First-principles data

r²SCAN predicts that PrNiGe in Pnma, orthorhombic has an average volume per atom of 19.4 Å³ per atom. r²SCAN gives the (100) surface of Ag2PtO3 in C2/m an electron work function of 5.56 eV. r²SCAN, from the Fermi surface gives Pt₃Al₄Si₄ in Ibam, orthorhombic an average Drude plasma frequency of 3.13 eV. r²SCAN+U gives CaNb₂O₆ in C2/m, monoclinic a D_calc of 4.31 g cm⁻³ and a signed distance to the hull of all other phases (positive above) of 16 meV/atom. When CaNb2O6 (Pbcn) is measured, the density is 4.72 g/cm³. r²SCANh gives TiWO₅ in P1̄, triclinic a theoretical minimum vertical gap between the valence and conduction bands of 3.60 eV, a theoretical band gap in the presence of spin-orbit coupling of 3.49 eV, a D_calc of 6.65 g cm⁻³ and a signed distance to the hull of all other phases (positive above) of 33 meV/atom. r²SCAN+rVV10 predicts that NbBi₂ in I4/mcm, tetragonal has a K0 of 97 GPa. r²SCAN gives Ag₃Au₃In(110) surface in Imm2, orthorhombic a surface energy per unit area of 0.73 J/m². r²SCAN+U gives WO₂ in Fm3̄m, cubic a heat of formation of -2.03 eV per atom. Measurements on WO2 (P21/c) find a formation enthalpy of -589.9 kJ/mol. r²SCAN+rVV10 predicts that TlCu₃In₆SiTe₁₃(011̄2) surface in R3, rhombohedral (remark: may be polar) has a surface energy per unit area of 0.44 J/m². r²SCAN gives Na₉Ho₈F₃₃ in P1, triclinic a D_calc of 5.40 g cm⁻³ and a signed distance to the hull of all other phases (positive above) of 35 meV/atom. HSE predicts that Gd2Ta2O5N2 in I4122 has a theoretical minimum vertical gap between the valence and conduction bands of 3.93 eV. r²SCAN+rVV10 predicts that Sc₃GeTe₂(001) surface in Immm, orthorhombic has an electron work function of 3.53 eV. HSE gives Be₂Si₃CN₄ in P4̄m2, tetragonal an average volume per atom of 8.6 Å³ per atom. the bands' velocities (r²SCAN, with PBEsol's spin-orbit correction) predicts that Sc5As3Te2 in R-3m (spin-orbit: if heavy) has a r²SCAN intraband plasma frequency with spin-orbit coupling correction, if any of 3.06 eV. r²SCAN predicts that Li₄Cu₃ in P6/mmm, hexagonal has a shear modulus of 23 GPa and a Young's modulus of 59 GPa. r²SCAN predicts that ScAlTiO₅ in Amm2, orthorhombic has an εs of 16.2. r²SCAN predicts that Li₃MgHf₈Zr₄N₁₆ in Fmm2, orthorhombic has a net magnetic moment μ of 0.00 μB/atom. r²SCAN gives Mg₂Ti₃C₂O₃(0001) surface in R3̄m, rhombohedral an electron work function of 4.11 eV. r²SCAN predicts that NbWC₂ in P6̄m2, hexagonal (remark: the magnetic order is undecided) has a largest atom-resolved magnetic moment of 0.14 μB, a μ_0M_s of 0.10 T, an unsigned degree of spin polarisation at EF of 4 % and a FM stabilisation energy against the most favourable competing order of 2 meV per magnetic atom. HSE06 with spin-orbit coupling where it matters, averaged at 300 K, over all directions predicts that Hg₃V₂O₆ in P2₁/c, monoclinic has a HSE06 mean hole effective mass mh* of 0.86 m₀. r²SCAN gives Tl₂AgBrCl₂ in P1, triclinic a heat of formation of -0.95 eV per atom. r²SCAN, for the best-conducting or the mean polarisation predicts that CaZr₂N₃ in P3̄m1, trigonal has a ħω at interband Im ε = 1 (best-conducting or mean polarization) of 0.65 eV and a first plasmon energy Ep (best-conducting or mean polarisation) of 1.84 eV. r²SCAN+rVV10 predicts that Ga15P5Se11 in Cm has a cohesion energy of 3.59 eV per atom. r²SCAN+U predicts that CdMnIn₄O₈ in F4̄3m, cubic has a D_calc of 6.59 g cm⁻³ and a signed distance to the hull of all other phases (positive above) of 4 meV/atom. r²SCAN+rVV10 gives InSn₇As₂ in P1, triclinic a D_calc of 5.52 g cm⁻³, a signed distance to the hull of all other phases (positive above) of 112 meV/atom, a cohesion energy of 3.28 eV per atom and a DOS at the Fermi level of 0.32 per eV per atom. isotropic Eliashberg theory in r²SCAN gives ScHf₃N₄ in R3̄m, rhombohedral a Tc obtained from the isotropic Eliashberg equations with the r²SCAN functional of 7.2 K. r²SCAN+rVV10, from the optical spectrum gives InSb4Te7 in P-3m1 an ωp,intra of 1.46 eV. r²SCAN gives olivine-type Mg₂GeS₄ an electronic contribution to the dielectric constant from r2SCAN of 4.95. r²SCAN+rVV10 predicts that RuSiSe in Pmn2₁, orthorhombic (temperature: 300, grain: 20) has a lattice contribution to the c-axis thermal conductivity at 300 K from Boltzmann transport theory at the r2SCAN level of 26.44 W m⁻¹ K⁻¹. HSE gives Ru₂B in Pnnm, orthorhombic a theoretical band gap of 0.00 eV. r²SCAN predicts that MgGa6Al5Nb3O24 in Cm has a shear modulus of 86 GPa and a Young's modulus of 221 GPa. r²SCAN+rVV10 predicts that HgBr2 in R-3m has an average volume per atom of 29.4 Å³ per atom. In experiments on HgBr2 (Cmc21), the volume is 32.73 Å³/atom (diffraction).